Sr4MgV3O13 in P-1
functional: r2SCAN+U
largest atomic moment: 0.80 μB
magnetisation: 0.00 T
lead of parallel spins over the best other order: -2 meV per magnetic atom

orthorhombic CsLiSe₃U in Cmcm
functional: r2SCAN+rVV10
largest atomic moment: 1.99 μB
magnetisation: 0.00 T
lead of parallel spins over the best other order: -19 meV per magnetic atom

La7Ni8ScO16(O2)8 in P1
functional: r2SCAN+U
largest atomic moment: 0.97 μB
magnetisation: 0.00 T
lead of parallel spins over the best other order: -5.1 meV per magnetic atom

tetragonal Co₃₉Ga₃₈Zr₃ in P4/m
functional: DFT (r2SCAN)
remark: the magnetic order is undecided
largest atomic moment: 0.89 μB
magnetisation: 0.07 T
size of the spin polarisation at Fermi level: 19 %
lead of parallel spins over the best other order: -25 meV per magnetic atom

triclinic GdO₂₈Si₈Y₇ in P1
functional: DFT (r2SCAN)
remark: the magnetic order is undecided
largest atomic moment: 6.85 μB
magnetisation: 0.14 T
lead of parallel spins over the best other order: 0.0 meV per magnetic atom

CrRhO3 in R-3
functional: hybrid DFT (HSE06)
largest atomic moment: 2.43 μB
magnetisation: 0.00 T
lead of parallel spins over the best other order: -22 meV per magnetic atom

tetragonal CuNi₁₂VZn₂ in P4/mmm
functional: DFT (r2SCAN)
remark: the magnetic order is undecided
largest atomic moment: 0.62 μB
magnetisation: 0.30 T
size of the spin polarisation at Fermi level: 62 %
lead of parallel spins over the best other order: 2 meV per magnetic atom

orthorhombic AlCo₆Fe₅ in Immm
functional: DFT (r2SCAN)
largest atomic moment: 3.10 μB
magnetisation: 2.10 T
size of the spin polarisation at Fermi level: 47 %
lead of parallel spins over the best other order: 194 meV per magnetic atom

hexagonal Ge₄Mn₇ in P6₃/mmc
functional: DFT (r2SCAN)
remark: the magnetic order is undecided
largest atomic moment: 3.82 μB
magnetisation: 0.64 T
size of the spin polarisation at Fermi level: 35 %
lead of parallel spins over the best other order: -34 meV per magnetic atom

rhombohedral Gd₂MgO₆Zr in R3
functional: hybrid DFT (HSE06)
remark: the magnetic order is undecided
largest atomic moment: 6.87 μB
magnetisation: 0.00 T
lead of parallel spins over the best other order: -1 meV per magnetic atom

orthorhombic CrNaO₄Sn in Pmc2₁
functional: DFT (r2SCAN)
largest atomic moment: 2.45 μB
magnetisation: 0.00 T
lead of parallel spins over the best other order: -1 meV per magnetic atom

hexagonal AlCo₂Nb in P6₃/mmc
functional: DFT (r2SCAN)
largest atomic moment: 1.26 μB
magnetisation: 0.00 T
size of the spin polarisation at Fermi level: 0.00 %
lead of parallel spins over the best other order: -73 meV per magnetic atom
experiment: AlCo2Nb (Fm-3m): saturation moment per atom = 0.338 μB (at 4.2 or 5 K); AlCo2Nb (Fm-3m): ordered moment = 0.67 μB (for Co)